With DFT (PBEsol), we obtain for RbYS2 in R-3m (-0.8% biaxial strain in the (0001) plane) a C33 of 87.29 GPa, a C44 of 28.83 GPa, an E(ε) − E(0) of 1.078 meV per atom, a direction-averaged in-plane stress σ_ip (positive for tension) of -0.807 GPa, a Poisson's ratio (Hill) of 0.248 and a polycrystalline longitudinal sound velocity of 4.808 km/s.
With DFT (PBEsol), we obtain for ScGaN2 in R-3m a C33 of 427.9 GPa, a C44 of 83.40 GPa, a Poisson's ratio (Hill) of 0.295, a polycrystalline longitudinal sound velocity of 7.888 km/s, a shear sound speed (polycrystalline) of 4.252 km/s and a Debye temperature derived from elastic moduli of 649.4 K.
Calculations on tetragonal Ge3C in P-4m2, No. 115 with DFT (PBE) yield a C33 of 168.4 GPa, a C44 of 78.97 GPa, a Poisson's ratio (Hill) of 0.225, an empirically estimated Vickers hardness of 9.385 GPa, a polycrystalline longitudinal sound velocity of 5.679 km/s and a shear sound speed (polycrystalline) of 3.384 km/s.
With DFT (PBEsol), we obtain for trigonal TiHf2C3 in P-3m1, No. 164 a C33 of 475.5 GPa, a C44 of 195.9 GPa, an intraband plasma frequency ω_p (isotropic average) of 3.585 eV, an in-plane Drude plasma frequency of 3.525 eV, a Drude ħω_p (c-axis component) of 3.702 eV and a bulk resistivity × MFP, directional mean of 25.15 10⁻¹⁶ Ω m².
Calculations on tetragonal ordered Sc0.5Al0.5N in P-4m2, No. 115 (+2% isotropic strain within the (001) plane) with DFT (PBEsol) yield a C33 of 185.3 GPa, a C44 of 78.84 GPa, an E(ε) − E(0) of 4.835 meV per atom, a direction-averaged in-plane stress σ_ip (positive for tension) of 3.068 GPa, a Poisson's ratio (Hill) of 0.338 and a polycrystalline longitudinal sound velocity of 8.459 km/s.
Calculations on defect chalcopyrite Al2CdSe4 in I-4, No. 82 with DFT-LDA yield a C33 of 58.63 GPa, a C44 of 33.01 GPa, a Poisson's ratio (Hill) of 0.273, a polycrystalline longitudinal sound velocity of 3.869 km/s, a shear sound speed (polycrystalline) of 2.162 km/s and a Debye temperature derived from elastic moduli of 247.3 K.
Calculations on δ-WC with DFT (PBEsol) yield a C33 of 983.9 GPa, a C44 of 320.0 GPa, a Poisson's ratio (Hill) of 0.209, a polycrystalline longitudinal sound velocity of 7.141 km/s, a shear sound speed (polycrystalline) of 4.329 km/s and a Debye temperature derived from elastic moduli of 654.2 K. Experiment gives it a C33 of 972 GPa (single crystal, ultrasonic pulse-echo), a C44 of 328 GPa (single crystal), a Poisson's ratio of 0.22 (298 K), a longitudinal speed of sound of 7.04 km/s (ceramic, hot-pressed, 2.8 wt% W2C, about 1% porosity), a transverse speed of sound of 4.18 km/s (ultrasonic) and a Debye temperature of 621 K (calorimetric, per gram-atom of alloy, low-temperature heat capacity).
With DFT (PBEsol), we obtain for trigonal Mg2BaSb2 in P-3m1, No. 164 a C33 of 68.16 GPa, a C44 of 29.03 GPa, a Poisson's ratio (Hill) of 0.232, a polycrystalline longitudinal sound velocity of 4.052 km/s, a shear sound speed (polycrystalline) of 2.393 km/s and a Debye temperature derived from elastic moduli of 249.5 K.
With DFT (PBEsol), we obtain for rhombohedral SnCdO3 a C33 of 171.4 GPa, a C44 of 31.37 GPa, a Poisson's ratio (Hill) of 0.358, a polycrystalline longitudinal sound velocity of 5.373 km/s, a shear sound speed (polycrystalline) of 2.529 km/s and a Debye temperature derived from elastic moduli of 359.8 K. In experiments on SnCdO3 (perovskite structure, Pnma), the longitudinal speed of sound is 6.33 km/s (polycrystal) and the transverse speed of sound is 3.38 km/s (polycrystal).
Calculations on hexagonal Nb3HfB8 in P6/mmm, No. 191 with DFT (PBEsol) yield a C33 of 460.6 GPa, a C44 of 249.3 GPa, a maximum phonon frequency at Γ (simulation cell) of 813.8 cm⁻¹, a Poisson's ratio (Hill) of 0.191, a polycrystalline longitudinal sound velocity of 8.565 km/s and a shear sound speed (polycrystalline) of 5.294 km/s.
With DFT (PBEsol), we obtain for rhombohedral Al4C3 in R-3m (at 12 GPa) a C33 of 447.9 GPa, a C44 of 110.6 GPa, a Poisson's ratio (Hill) of 0.253, a polycrystalline longitudinal sound velocity of 10.89 km/s, a shear sound speed (polycrystalline) of 6.264 km/s and a Debye temperature derived from elastic moduli of 938.0 K.
With DFT (PBEsol), we obtain for GeC in R-3m (+2.4% uniaxial strain along [0001]) a C33 of 357.0 GPa, a C44 of 93.58 GPa, an E(ε) − E(0) of 8.475 meV per atom, a uniaxial stress (tension positive) of 9.199 GPa, a Poisson's ratio (Hill) of 0.160 and a polycrystalline longitudinal sound velocity of 7.515 km/s.
Calculations on hexagonal ZrNb3N4 in P-6m2, No. 187 with DFT (PBEsol) yield a C33 of 650.6 GPa, a C44 of 179.6 GPa, a Poisson's ratio (Hill) of 0.244, a polycrystalline longitudinal sound velocity of 8.413 km/s, a shear sound speed (polycrystalline) of 4.897 km/s and a Debye temperature derived from elastic moduli of 733.4 K.
With DFT (PBEsol), we obtain for WSiC2 in P63mc a C33 of 488.9 GPa, a C44 of 82.45 GPa, a Poisson's ratio (Hill) of 0.290, a polycrystalline longitudinal sound velocity of 6.766 km/s, a shear sound speed (polycrystalline) of 3.681 km/s and a Debye temperature derived from elastic moduli of 540.8 K.
Calculations on tetragonal Hf2Nb2C3 in I4/mmm, No. 139 with r2SCAN meta-GGA yield a C33 of 458.1 GPa, a C44 of 134.1 GPa, a Poisson's ratio (Hill) of 0.267, a polycrystalline longitudinal sound velocity of 6.280 km/s, a shear sound speed (polycrystalline) of 3.539 km/s and a Debye temperature derived from elastic moduli of 493.9 K.
With DFT (PBEsol), we obtain for defect chalcopyrite Al2HgTe4 a C33 of 45.72 GPa, a C44 of 25.13 GPa, a Poisson's ratio (Hill) of 0.260, a polycrystalline longitudinal sound velocity of 3.059 km/s, a shear sound speed (polycrystalline) of 1.742 km/s and a Debye temperature derived from elastic moduli of 182.2 K.